How well do first-principles methods describe C9H6N12S4Zn4 (R3m)?

Volume
- calculated, r2SCAN+rVV10: 13.01 Å³/atom
- lab: 13.61 Å³/atom (298 K, diffraction)